{"compound": "cupric oxide (CuO)", "space_group": "P3221", "method": "rVV10", "average volume per atom [Å³ per atom]": 10.0, "observed": "CuO (C2/c): volume 10.13 Å³/atom (diffraction)"}
{"compound": "VRuCoSi3", "space_group": "R3m", "system": "(0001) biaxial strain, ε = -2%", "method": "SevenNet-0 (machine-learned potential)", "average volume per atom [Å³ per atom]": 14.3}
{"compound": "CoSi2", "space_group": "P4/mmm", "method": "PET-OMat-S (machine-learned potential)", "average volume per atom [Å³ per atom]": 12.7, "observed": "CoSi2 (Fm-3m): volume 12.87 Å³/atom (diffraction)"}
{"compound": "Ti3Pt3Ge2Sn", "space_group": "I-4m2", "method": "PET-OMAD-S (machine-learned potential)", "remark": "without LO-TO splitting", "highest Γ-point phonon frequency [cm^-1]": 276}
{"compound": "Zr6Al3CN2", "space_group": "C2/m", "method": "PET-OMAD-S (machine-learned potential)", "remark": "without LO-TO splitting", "highest Γ-point phonon frequency [cm^-1]": 608}
{"compound": "Mg5ZnTe6", "space_group": "P-31m", "system": "-1% [0001] uniaxial strain", "method": "r2SCAN+rVV10", "average volume per atom [Å³ per atom]": 25.4}
{"compound": "PbTe3", "space_group": "P4/mmm", "method": "SevenNet-0 (machine-learned potential)", "remark": "without LO-TO splitting", "highest Γ-point phonon frequency [cm^-1]": 79}
{"compound": "GaAl2N2As", "space_group": "Cm", "method": "r²SCAN", "E_form [eV/atom]": -0.80}
{"compound": "Na5PS", "space_group": "P4/mmm", "method": "SevenNet-l3i5 (machine-learned potential)", "shear modulus (VRH average) [GPa]": 16.93, "Hill Young's modulus E_H [GPa]": 42.03, "C11 [GPa]": 63.40, "C12 [GPa]": 3.48, "C13 [GPa]": 18.25, "C33 [GPa]": 38.57}
{"compound": "Sn2SSe", "space_group": "Pmn21", "method": "rVV10", "E_form [eV/atom]": -0.54}
{"compound": "GaAlPAs", "space_group": "R3m", "method": "PET-OMAD-S (machine-learned potential)", "average volume per atom [Å³ per atom]": 21.5}
{"compound": "ZnVF6", "space_group": "P312", "method": "MACE-MPA-0 (machine-learned potential)", "shear modulus (VRH average) [GPa]": 23.61, "Hill Young's modulus E_H [GPa]": 61.31, "C11 [GPa]": 72.89, "C12 [GPa]": 33.42, "C13 [GPa]": 35.15, "C33 [GPa]": 111.2}
{"compound": "ScP2", "space_group": "P6/mmm", "method": "MS0", "DOS within ~0.2 eV of E_F [states/eV per atom]": 0.418, "Fermi velocity averaged over the Fermi surface [10⁵ m/s]": 8.881}
{"compound": "Ti2Mg", "space_group": "I4/mmm", "method": "HSE06", "DOS within ~0.2 eV of E_F [states/eV per atom]": 0.344, "Fermi velocity averaged over the Fermi surface [10⁵ m/s]": 3.488}
{"compound": "In2TeSe", "space_group": "Cm", "method": "HSE06+D3", "computed E_g [eV]": 1.12}
{"compound": "LuBiV2O8", "space_group": "I-4", "method": "r²SCAN", "remark": "without LO-TO splitting", "highest Γ-point phonon frequency [cm^-1]": 833}
{"compound": "ScInN2", "space_group": "P3m1", "system": "-4.5% [1-100] uniaxial strain", "method": "HSE06", "computed direct band gap [eV]": 2.291}
{"compound": "strontium yttrium oxide (SrY2O4)", "space_group": "Pnma", "method": "SevenNet-l3i5 (machine-learned potential)", "average volume per atom [Å³ per atom]": 15.0, "observed": "volume 14.58 Å³/atom (diffraction)"}
{"compound": "CoNi2Ga3", "space_group": "P4/mmm", "system": "under an applied pressure of 8 GPa", "method": "PBEsol", "DOS within ~0.2 eV of E_F [states/eV per atom]": 0.527}
{"compound": "CaMgAu2", "space_group": "P4/mmm", "method": "PBEsol", "computed E_g [eV]": 0.00}
{"compound": "Hf3SSe5", "space_group": "P3m1", "method": "r2SCAN+D3(BJ)", "E_form [eV/atom]": -1.61}
{"compound": "In5P2As3", "space_group": "I-4m2", "method": "MACE-MPA-0 (machine-learned potential)", "shear modulus (VRH average) [GPa]": 23.62, "Hill Young's modulus E_H [GPa]": 62.55, "C11 [GPa]": 97.33, "C12 [GPa]": 30.84, "C13 [GPa]": 49.72, "C33 [GPa]": 77.42}
{"compound": "HoCo3B2", "space_group": "P6/mmm", "method": "OFR2", "remark": "doubtful: the cells may be in different spin or electronic states, so their differences needn't come from the stated change", "net magnetization [Bohr magnetons per atom]": 0.71, "observed": "saturation moment per atom 1.627 μB (magnetization at 4.2 K up to 7 T)"}
{"compound": "WGe5C6", "space_group": "C222", "system": "under an applied pressure of 12 GPa", "method": "r²SCAN", "remark": "without LO-TO splitting", "highest Γ-point phonon frequency [cm^-1]": 816}
{"compound": "Al3SbAs2", "space_group": "I-4m2", "method": "HSE06", "computed E_g [eV]": 1.80}
{"compound": "BeMg3O4", "space_group": "I-42m", "method": "RPA@r2SCAN", "E_form [eV/atom]": -2.88}
{"compound": "TiVGe", "space_group": "P4/nmm", "method": "WC", "DOS within ~0.2 eV of E_F [states/eV per atom]": 0.552}
{"compound": "B2NP", "space_group": "I-42d", "system": "under an applied pressure of 6 GPa", "method": "HSE06", "computed direct band gap [eV]": 3.433}
{"compound": "lithium hafnium chloride (Li2HfCl6)", "space_group": "R-3", "system": "-1% [11-20] uniaxial strain", "method": "DD-r2SCANH", "computed E_g [eV]": 7.33}
{"compound": "In2AlP2Sb", "space_group": "P3m1", "method": "r2SCAN+SOC", "E_form [eV/atom]": -0.30}
{"compound": "RuSn", "space_group": "Pm-3m", "method": "PBEsol", "bulk elastic modulus [GPa]": 193}
{"compound": "2H-tungsten diselenide", "space_group": "P63/mmc", "system": "[1-100]–[11-20] shear strain: +2.25%", "method": "SevenNet-l3i5+D3(BJ) (machine-learned potential)", "wavenumber of the lowest-lying optical phonon at the Brillouin zone centre (negative if imaginary) [cm^-1]": 16.13}